a W₃Nb₅(103) slab (space group P4/mmm, tetragonal) was studied in r²SCAN, where its surface energy equals 2.82 J/m².

NdKGeS₄ (space group P2₁, monoclinic) was studied in r²SCAN, where its bulk modulus equals 24 GPa.

a zirconium tungsten molybdate(011̄2) slab (space group P3m1, trigonal) was studied in r2SCAN+D4, where its surface energy equals 0.51 J/m².

Within r²SCAN, BiMg2O4 (space group C2/m) is found to have an energy of formation of -2.04 eV per atom.

Mn2Fe3Ge (space group I41/amd) was studied in r²SCAN, where its volume equals 12.7 Å³ per atom.

ZnGaON (space group Pca21) was studied in HSE, where its calculated band gap equals 2.68 eV.

Within r2SCAN+rVV10, Sn₂MnTe₄ (space group R3̄m, rhombohedral) (metal: Li, role: anode) is found to have a mean voltage with Li down to 0.05 V of 0.96 V, a capacity for Li down to 0.05 V of 551 mAh/g and a change of volume with Li down to 0.05 V of 127 %.

Fe7Ni5 (space group P4/mmm) was studied in r²SCAN, where its largest atomic moment equals 2.95 μB, its magnetisation equals 1.98 T, its size of the spin polarisation at Fermi level equals 58 % and its lead of parallel spins over the best other order equals 19 meV per magnetic atom.

a MgCu₂GeSe₄(211) slab (space group I4̄, tetragonal) was studied in r²SCAN, where its surface energy equals 0.48 J/m².

Within HSE, TlFeF6 (space group R-3) is found to have a volume of 15.3 Å³ per atom.

rubidium tetracyanoplatinate (space group Imma, orthorhombic) was studied in r2SCAN+rVV10, where its density equals 3.50 g/cm³, its energy above competing phases equals 26 meV/atom and its cohesive energy equals 5.52 eV/atom.

A neutral mercury monovacancy in HgPrCsTe₃ (space group Cmcm, orthorhombic) (Hg-rich) was studied in r2SCAN+rVV10, where its defect formation energy equals 1.78 eV.

a GaNi₃Nb₂(0001) slab (space group P6₃/mmc, hexagonal) was studied in r²SCAN, where its adsorption energy of whole H2S in r2SCAN equals -0.73 eV.

Within a hydrogen-like model (on r2SCAN+rVV10's band mass), fluorine at an interstitial site in CdCu₂GeTe₄ (space group I4̄2m, tetragonal) (remark: a hydrogen-like estimate) is found to have a defect's acceptor level, above the valence-band top of 0.04 eV and a defect's deepest level, from the nearer band edge of 0.04 eV.

Ni₄P₈N (space group P1, triclinic) (no spin) was studied in r²SCAN, where its energy of formation equals -0.25 eV per atom.

Within r²SCAN, TmPtCuSi2 (space group I-4m2) is found to have a bulk modulus of 150 GPa.

PtCaGe (space group Pnma, orthorhombic) was studied in r²SCAN, where its volume equals 19.6 Å³ per atom. Experiment gives PtCaGe (Pnma) a volume of 19.59 Å³/atom (diffraction).

Al₂Fe₃V (space group P3̄m1, trigonal) was studied in r²SCAN, where its density equals 6.23 g/cm³, its energy above competing phases equals 59 meV/atom, its cohesive energy equals 4.51 eV/atom and its states at Fermi level equals 0.62 per eV per atom.

Within r2SCAN+rVV10, Zn₂SiO₅ (space group Imm2, orthorhombic) is found to have a bulk modulus of 103 GPa.

Within r²SCAN, Ru₃Ge (space group P4/mmm, tetragonal) is found to have a density of 11.43 g/cm³, an energy above competing phases of 165 meV/atom, a cohesive energy of 5.65 eV/atom and a states at Fermi level of 0.62 per eV per atom.

Within r2SCAN+rVV10, Ho₅AsTe₅ (space group C2/m, monoclinic) is found to have a bulk modulus of 59 GPa.

Within r2SCAN+rVV10, MnHgCl₄ (space group P2/m, monoclinic) is found to have an energy of formation of -1.23 eV per atom.

a gallium phosphide(320) slab was studied in r2SCAN+rVV10, where its ionization potential equals 5.37 eV. In experiments on GaP (F-43m), the ionisation energy is 5.86 eV.

a silicon monoselenide(210) slab (space group Pnma, orthorhombic) was studied in HSE06, as a correction to r2SCAN+rVV10 (remark: about 0.4 eV less on a face of like energy), where its ionisation energy by HSE06 equals 5.11 eV and its electron affinity by HSE06 at the most stable face equals 4.69 eV.